DFT results

HSE06 hybrid DFT gives PdIr2Si2 (space group #164) a mean atomic volume of 14.3 A^3/atom. DFT (PBEsol) gives CuYSe2 (space group P3m1) a mean atomic volume of 25.4 A^3/atom. HSE06 hybrid DFT predicts that Na3LuCl6 (space group #146) has a mean atomic volume of 26.2 A^3/atom. DFT (PBEsol) gives Rb2TlKH4 (space group Cmmm) a mean atomic volume of 22.6 A^3/atom. PET-OMat-S (machine-learned potential) predicts that Hf2ZrGeO8 (space group #121) has a mean atomic volume of 11.1 A^3/atom. SevenNet-0 (machine-learned potential) predicts that PbZrO3 (space group #8) has a mean atomic volume of 15.1 A^3/atom. Experimentally, PbZrO3 (Pbam) has a volume of 14.25 Å³/atom (300 K, diffraction). vdW-DF3-opt1 predicts that Hf3ZrO (space group #221) has a mean atomic volume of 17.8 A^3/atom. HSE06 hybrid DFT predicts that ZrPtAl (space group P-62m) has a mean atomic volume of 17.6 A^3/atom. HSE06+D3(BJ) gives Hf2S3Se (space group P-3m1) a mean atomic volume of 21.9 A^3/atom. DFT (PBEsol) gives CdAl4As4S (space group #160) (+1.5% biaxial strain in the (0001) plane) a mean atomic volume of 23.7 A^3/atom. r2SCAN+rVV10 predicts that Ta2CoAl3 (space group #166) (-0.5% uniaxial strain along [11-20]) has a mean atomic volume of 14.4 A^3/atom. PET-OMat-S+D3(BJ) (machine-learned potential) predicts that OsSi4P4 (space group P1) (-3% uniaxial strain along [010]) has a mean atomic volume of 16.3 A^3/atom. HSE06 hybrid DFT predicts that Cs2NaAsBr2Cl4 (space group I4/mmm) has a mean atomic volume of 31.6 A^3/atom. DFT (PBEsol) predicts that HfMo5 (space group #123) has a mean atomic volume of 16.1 A^3/atom. r2SCAN meta-GGA predicts that Sr2Pd2Ag (space group C2/m) has a mean atomic volume of 24.4 A^3/atom. HISS predicts that TaNiSi (space group #216) (+1% biaxial strain in the (001) plane) has a mean atomic volume of 14.8 A^3/atom.